First-principles data

When Hg₃Na₂KSb₃ in P-62m, #189 is calculated with HSEsol, the volume is 32.0 Å³ per atom.

When Ir₃Co in Pm-3m, #221 is calculated with DFT-r2SCAN, the volume is 13.5 Å³ per atom.

We ran HSE06+D3 on Bi2O2IBr in P4/nmm and found that its volume is 21.6 Å³ per atom.

When ordered W₀.₂₅Mo₀.₇₅O₃ in Cm, #8 is calculated with DFT-r2SCAN, the formation energy is -2.09 eV per atom.

When CsBaGaBi2 in Ima2 is calculated with r2SCAN+rVV10, the shear modulus is 8.2 GPa and the Young's modulus is 21.8 GPa.

When BaCl3 in R-3m is calculated with DFT-PBE, the calculated band gap is 0.00 eV.

We ran DFT-PBE on CuZn2AlS4 in I-4 and found that its formation energy is -0.82 eV per atom.

We ran DFT-PBE on TaCu₂NaS₄ in Ama2, #40 and found that its formation energy is -0.79 eV per atom.

When Cr3WO6 in R3 is calculated with DFT-HSE06, the calculated least direct gap is 2.16 eV and the density is 7.18 g/cm³.

As measured, CrCsBr3 (P63mc) has a volume of 32.44 Å³/atom (diffraction). We ran DFT-PBE on CrCsBr₃ in C2/c, #15 and found that its volume is 34.6 Å³ per atom.

We ran DFT-PBE on ZnK₂O₂ in Ibam, #72 and found that its volume is 17.6 Å³ per atom.

When ErOs3Si2 in Imma is calculated with DFT-PBE, the density is 13.60 g/cm³ and the states at Fermi level is 0.96 per eV per atom.